DFT results

At the DFT (PBEsol) level, Nb2 O6 Ti1 (space group P-3m1) shows a ΔE_f of -2.64 eV per atom.
At the DFT (PBE) level, Cd1 S3 Zn2 (space group P3m1) ((0001) biaxial strain, ε = -1.2%) (remark: without LO-TO splitting) shows a highest Γ-point phonon frequency of 328 1/cm.
At the r2SCAN meta-GGA level, Al1 As1 Ga1 N1 (space group R3m) shows an a-axis lattice constant of 3.590 Å, a unit cell dimension c of 17.82 Å, a density of 4.647 g cm⁻³, an average nearest-neighbor distance of 2.058 Å, a smallest first-neighbour distance of aluminum of 1.871 Å and a longest Al bond length in the first coordination shell of 1.871 Å.
According to r2SCAN meta-GGA, Li1 Si2 Y2 (space group P4/mbm) has a volume per atom of 21.5 Å³/atom.
At the SevenNet-0 (machine-learned potential) level, Ba2 O6 Ru1 Zr1 (space group P4/mmm) shows a volume per atom of 14.5 Å³/atom.
At the DFT (PBE) level, Ge1 O8 Si1 Zr2 (space group Cmmm) shows a ΔE_f of -2.64 eV per atom.
According to SevenNet-0 (machine-learned potential), Ba2 Cl2 N2 Si1 (space group C2/m) has a G_VRH of 10.48 GPa, a Hill Young's modulus E_H of 27.82 GPa, a Poisson's ratio (Voigt–Reuss–Hill average) of 0.327, a polycrystalline longitudinal sound velocity of 3.375 km s⁻¹, a speed of sound (shear waves, polycrystal) of 1.712 km s⁻¹ and a Debye temperature Θ_D from the average sound velocity of 191.3 K.
According to DFT (PBEsol), Si2 Ta2 Ti3 W1 (space group Pm) has a DOS near E_F (about ±0.2 eV) of 1.222 states/eV per atom.
According to DFT (PBE), Ge1 N8 Si1 Sn2 Zn4 (space group P1) has an a-axis lattice constant of 5.351 Å, a unit-cell edge length b of 5.658 Å, a unit cell dimension c of 6.593 Å, a density of 5.920 g cm⁻³, an average nearest-neighbor distance of 1.912 Å and a smallest first-neighbour distance of zinc of 2.027 Å.
At the r2SCAN meta-GGA level, TlGaSe2 (space group I4/mcm) shows a volume per atom of 26.7 Å³/atom. As measured, it has a volume of 26.01 Å³/atom (diffraction).
At the PET-OMAD-S (machine-learned potential) level, ilmenite-type lithium metaarsenate ((0001) biaxial strain, ε = -0.8%) shows an elastic strain energy of 1.599 meV/atom and an average in-plane stress (tensile positive) of -3.288 GPa.
According to TPSS, NbSeTe (space group P63mc) has a DOS near E_F (about ±0.2 eV) of 0.999 states/eV per atom.
At the DFT (PBE) level, O5 Sb1 Ta1 (space group Cmcm) shows a ΔE_f of -1.91 eV per atom.
At the DFT (PBE) level, Ca2OsH6 (space group Fm-3m) (+1% biaxial strain in the (110) plane) shows a frequency of the lowest Γ-point optical mode (negative values denote imaginary frequencies) of 152.8 1/cm.
At the HSE06 hybrid DFT level, open-framework elemental silicon (Si24) (space group Cmcm) ((001) biaxial strain, ε = -2.25%) shows a calculated electronic band gap of 0.98 eV. Measurements on unstrained Si (orthorhombic o-Si24 (CAS zeolite type), Cmcm) find a band gap of 1.3 eV (quasidirect, approximate).
According to DFT (PBEsol), Nb1 P2 Ta1 (space group Pmm2) has a volume per atom of 15.5 Å³/atom.